First-principles data

## CTe₂ in P4₂/mnm, no. 136, under 1.5 GPa
HSE06+D3(BJ) results
calculated bandgap: 0.6 eV

## NaCl-type GaTe, +1.5% [001] uniaxial strain, lateral dimensions fixed
PBEsol results
calculated bandgap: 0.0 eV
measured: unstrained GaTe (monoclinic layered, C2/m): band gap = 1.66 eV (photoluminescence)

## intermetallic Co₄FePtNi₁₂ in P-1, no. 2, +2% axial strain in the [100] direction
HSE06 results
calculated bandgap: 0.0 eV

## TaTi₂S₂Se₄ in Cm, no. 8, lattice fixed to that of TaSn₂S₂Se₄
HSE06+D3(BJ) results
calculated bandgap: 0.0 eV